crystal  symmetry  system  expt.  theory  result
MgScNO  P4/mmm  at 6 GPa  -  r2SCAN meta-GGA  calculated smallest direct gap 1.229 eV
strontium iridium hydride Sr2IrH5  I4mm, tetragonal  +1.2% uniaxial strain along [001]  -  HSE06 hybrid DFT  calculated smallest direct gap 1.274 eV; strain energy Es 0.539 meV per atom; longitudinal stress in uniaxial tension (+) or compression (−) 1.034 GPa
GeTiO4  Pmmm, orthorhombic  -  -  DFT (PBEsol)  calculated smallest direct gap 1.369 eV
HfTiSe6  Pm  -  -  HSE06+D3(BJ)  calculated smallest direct gap 0.846 eV
Ga2InPSb2  Cm, monoclinic  -  -  HSE06 hybrid DFT  calculated smallest direct gap 0.457 eV
Al2GaBP4  Amm2, orthorhombic  -  -  DFT-LDA  calculated smallest direct gap 0.819 eV
In3Ga2Al2Sb7  I-4m2  -  -  DD-PBE0+SOC  calculated smallest direct gap 0.185 eV
Mn2As3P5  P1  -  -  r2SCAN meta-GGA  calculated smallest direct gap 0.535 eV
zincblende CdS  F-43m, cubic  -  band gap = 2.4 eV (sphalerite)  DFT-LDA  calculated smallest direct gap 0.768 eV
MgNb2O6  P21/c  -  MgNb2O6 (Pbcn): optical gap = 4.2 eV (single crystal, 15 K, optical absorption edge)  HSE06 hybrid DFT  calculated smallest direct gap 4.503 eV
Cu4Ca2Te3Se  Cm, monoclinic  at 6 GPa  -  HSE06 hybrid DFT  calculated smallest direct gap 1.786 eV
rhombohedral BN  -  +1.5% biaxial strain in the (0001) plane, other dimensions held  BN (hexagonal (h-BN), P63/mmc): smallest direct gap = 6.45 eV (film, doped, 300 K, photocurrent excitation spectroscopy)  rev-vdW-DF2  calculated smallest direct gap 4.542 eV
InYAgNaI6  R3, rhombohedral  +2% biaxial strain in the (0001) plane, other dimensions held  -  MN15  calculated smallest direct gap 4.765 eV
scandium sulfide Sc2S3  C2/m, monoclinic  -  Sc2S3 (Fddd): band gap = 2.53 eV (powder, diffuse reflection spectroscopy)  HSE06 hybrid DFT  calculated smallest direct gap 2.540 eV
Ag3ScAs2O8  C2/m, monoclinic  +2% uniaxial strain along [010]  -  TM  calculated smallest direct gap 1.108 eV
barium gold oxide BaAu2O4  I41/a, tetragonal  -  -  HISS+SOC  calculated smallest direct gap 3.970 eV
Al7PSb6  I-4m2, tetragonal  -  -  M06-2X  calculated smallest direct gap 3.347 eV
GaAl4Sb4As  Imm2, orthorhombic  -  -  DD-r2SCANH  calculated smallest direct gap 1.427 eV
In2AlN3  P3m1  -3% biaxial strain in the (0001) plane  -  HSE06 hybrid DFT  calculated smallest direct gap 1.285 eV
calcium magnesium cadmium oxide CaMg2CdO4  Cmmm, orthorhombic  -3% biaxial strain in the (001) plane  -  HSE06 hybrid DFT  calculated smallest direct gap 4.656 eV
Al2SSe2  Cm  on the lattice of Ga2SSe2  -  HSE06 hybrid DFT  calculated smallest direct gap 2.271 eV
Hg2PbTeSSe  P21, monoclinic  on the lattice of CdHg2TeSSe  -  HSE06 hybrid DFT  calculated smallest direct gap 1.729 eV
intermetallic MnAlSn  Pnma, orthorhombic  +1.6% biaxial strain in the (001) plane  -  r2SCAN meta-GGA  calculated smallest direct gap 0.843 eV
KInS  P21/m  +1% biaxial strain in the (001) plane  -  HSE06 hybrid DFT  calculated smallest direct gap 1.862 eV